Simulation summary

| Compound | Space group | System | Theory | Remark | Bulk modulus B [GPa] | experiment |
|---|---|---|---|---|---|---|
| ZrPtS2Te2 | Cm | - | PET-MAD-S 1.6 (machine-learned potential) | - | 37 | - |
| MgCdZn2O4 | P3m1 | - | GGA-PBEsol | - | 134 | - |
| Ba2CdHgTe4 | Pmn21 | - | MACE-MPA-0 (machine-learned potential) | - | 23 | - |
| ScInSi2O7 | C2/c | - | SevenNet-0 (machine-learned potential) | - | 150 | - |
| Ru5Ir | R32 | - | MACE-MPA-0 (machine-learned potential) | - | 377 | - |
| ordered Al0.5Ga0.5As | Pmn2_1 | - | GGA-PBE | - | 63 | - |
| PdPTe | Cm | - | MACE-MPA-0 (machine-learned potential) | doubtful: it relaxed to a cell whose proportions differ from the given one's by over 8% | 74 | - |
| Mn5Co4Pt | P4/mmm | - | PET-OMat-S (machine-learned potential) | - | 198 | - |
| Cu (copper) | Fm-3m | - | GFN1-xTB (tight binding) | - | 72 | bulk modulus 137.8 GPa |
| β-gallium selenide | P6_3/mmc | - | LDA | - | 32 | GaSe (P-6m2): bulk modulus 34 GPa (give or take 2, by compression) |
| ordered CoGa0.6Al0.4 | R-3m | - | MACE-MPA-0 (machine-learned potential) | - | 184 | - |
| PtPdNi2Ge4 | Pm | - | MACE-MPA-0 (machine-learned potential) | - | 124 | - |
| Sn2GeN4 | P2_1/m | - | GGA-PBEsol | - | 136 | - |
| FePtPd | Imm2 | - | EAM (force field) | - | 236 | - |
| LaYAlScO6 | R3 | - | GGA-PBE | - | 122 | - |
| hexagonal diamond silicon | - | - | LDA | - | 94 | Si (diamond, Fd-3m): bulk modulus 98.8 GPa |
| ordered K0.4Na0.6F | I4/mmm | - | PET-MAD-S 1.6 (machine-learned potential) | - | 40 | - |
| rock-salt hafnium carbide | Fm-3m | - | MACE-MPA-0 (machine-learned potential) | - | 288 | bulk modulus 243 GPa (rock salt, single crystal, from measured single-crystal elastic constants) |
| Y2Sc2GaN5 | I4/mmm | - | PET-OMAD-S (machine-learned potential) | - | 175 | - |
| Al2AsSb | Pmn21 | on the lattice of Ga2AsSb | GGA-PBEsol | - | 66 | - |
| Y3GaP4 | Pm-3m | on the lattice of Y3InP4 | PET-MAD-S 1.6 (machine-learned potential) | - | 75 | - |
| dhcp aluminum | - | started as P63/mmc | PBE+D3(BJ)-ATM | - | 85 | Al (phase not stated): bulk modulus 76.4 GPa (298 K, cubic, from single-crystal elastic constants) |
| Ba3PbHf2O9 | P4/mmm | - | MACE-MPA-0 (machine-learned potential) | - | 134 | - |
| Au2CuIn | Pmmm | - | PET-OMat-S (machine-learned potential) | - | 104 | - |